Formula  Symmetry  Case  Method  Remark  Theoretical direct band gap [eV]  observed
PtS<sub>4</sub>Zr  P2/m, #10  -  DFT-LDA  -  0.779  -
As<sub>2</sub>MgSi  Pna2<sub>1</sub>, #33  -  PBEsol+D3(BJ)  -  1.529  As2MgSi (I-42d): optical gap 1.83 eV (at an unstated temperature)
BBe<sub>2</sub>F<sub>2</sub>O<sub>3</sub>Rb  R32, #155  on the lattice of CsBe2BO3F2  HSE06@PBE  -  7.444  unstrained BBe2F2O3Rb (R32): optical gap 8.18 eV (UV absorption edge)
Al<sub>4</sub>As<sub>5</sub>Ga<sub>4</sub>P<sub>3</sub>  Pm, #6  +1.6% uniaxial strain along [010]  HSE06@PBE  -  1.677  -
CuInAsCl  I212121  -  GGA-PBEsol  doubtful: the gap is so narrow that the bands may be crossed or inverted  0.129  -
K2TlScBr6  Fm-3m  at 4 GPa  HSE  -  3.111  -
As<sub>8</sub>OsRu<sub>3</sub>  C2/m, #12  -  HSEsol  doubtful: the step to a band edge, which was taken from another method's bands, may not hold here  1.588  -
Al<sub>3</sub>In<sub>5</sub>O<sub>12</sub>  P1, #1  -  PBE0@PBE  -  4.032  -
AlLa<sub>2</sub>O<sub>6</sub>Sc  I4/m, #87  -  GGA-PBE  -  3.432  -
Lu<sub>2</sub>O<sub>3</sub>  P-3m1, #164  -  GW (G0W0 from PBE)  doubtful: differences from other cells or methods may come from unequal k-meshes, smearings or other settings  4.243  Lu2O3 (Ia-3): band gap 5.5 eV (optical edge)
AlInN<sub>4</sub>Sc<sub>2</sub>  Pmmm, #47  -  GGA-PBEsol  -  0.777  -
rhombohedral KNbO<sub>3</sub>  -  -  PBE0  -  5.332  -
spinel CdSe<sub>4</sub>Y<sub>2</sub>  -  -  HSE  -  1.524  -
BaO<sub>6</sub>SrZr<sub>2</sub>  Imm2, #44  +2.4% uniaxial strain along [001]  r²SCAN  -  3.958  -
B1 FLi  -  -0.8% uniaxial strain along [001]  GW (G0W0 from LDA)  -  14.10  unstrained FLi (rock salt, Fm-3m): band gap 13.7 eV (mostly low-temperature values)
Pb<sub>4</sub>S<sub>2</sub>SeTe  Pm, #6  -  r2SCAN+rVV10  -  0.474  -
CaHf<sub>2</sub>O<sub>6</sub>Sn  P4/mmm, #123  -  GGA-PBEsol  -  2.811  -
ScGe2SbTe5  P3m1  -  DFT-LDA  -  0.449  -
AlBiO<sub>6</sub>Sr<sub>2</sub>  Fm-3m, #225  on the lattice of Sr2AlTaO6  GGA-PBEsol  -  0.678  -
AlCu<sub>2</sub>InO<sub>4</sub>  C2/m, #12  -  GLLB-SC  -  2.661  -
AlAs<sub>2</sub>Ga<sub>2</sub>Sb  Imm2, #44  -  GGA-PBE  -  0.265  -
Bi<sub>4</sub>Se<sub>3</sub>Te<sub>3</sub>  -  free-standing 2D crystal, +0.75% biaxial strain in its plane  HSE06@PBE  -  1.700  -
ZnSnO3  R32  +2.4% biaxial strain in the (0001) plane  GW (G0W0 from PBE)  -  2.271  unstrained ZnSnO3 (R-3): optical gap 3.7 eV (at an unstated temperature, by optical absorption)
zinc blende SZn  -  at 3 GPa  PBE+D3(BJ)  -  2.182  SZn (sphalerite, F-43m) at ambient pressure: band gap 3.6 eV (at Γ)